Crystal & Space group & Case & Method & Atomic volume [Å³/atom] & expt. \\
\hline
hexagonal AgAuIn & P6$_{3}$/mmc, no. 194 & - & SevenNet-l3i5 (machine-learned potential) & 19.6 & - \\
Ti & Fm-3m & -0.8% uniaxial strain along [110] & GFN1-xTB (tight binding) & 18.2 & unstrained Ti (P63/mmc): volume 17.64 Å³/atom (diffraction) \\